Calculations on the (010) face of orthorhombic cesium silver copper oxide (Cs₂AgCuO₄) (No. 38) (7.8 Å thin film) with PBEsol yield a calculated band gap of 0.54 eV.

In experiments on bulk BaZrO3 (Pm-3m), the band gap is 5.1 eV (powder, UV-vis diffuse reflectance). With HSE06, we obtain for the (11-20) face of rhombohedral barium zirconium oxide (BaZrO₃) (No. 167) (11.8 Å thin film) a calculated band gap of 5.08 eV.

With HSE06, we obtain for the (100) face of tetragonal calcium rhodium germanide (CaRh₂Ge₂) (No. 129) (4.2 Å thin film) a calculated band gap of 0.00 eV.

Calculations on the (001) face of orthorhombic strontium palladium arsenide (Sr₃Pd₂As₃) (No. 63) (7.9 Å thin film) with PBEsol yield a calculated band gap of 0.00 eV.

With HSE06+D3, we obtain for a 2D sheet of trigonal palladium vanadium sulfide (Pd₃V₂S₈) (No. 164) (3 ML) a calculated band gap of 2.28 eV.

With HSE06, we obtain for tetragonal lanthanum nickel germanide (LaNiGe₃) (No. 107) a calculated band gap of 0.00 eV.

With HSE06, we obtain for the (100) face of tetragonal intermetallic Ir₂Pt (No. 139) (8.2 Å thin film) a calculated band gap of 0.00 eV.

When MgGeN2 (Pna21) is measured, the band gap is 4.28 eV (film, optical transmittance). Calculations on monoclinic MgGeN₂ (No. 14) with HSE06 yield a calculated band gap of 3.89 eV.